First-principles data

compound	space group	case	method	V/N [Å3/atom]	experiment
cubic perovskite TlNiF3	-	-2% equibiaxial strain in (110)	HSE06	14	-
SiSe2	#15	-	r²SCAN	26	SiSe2 (Ibam): volume = 28.28 Å³/atom (diffraction)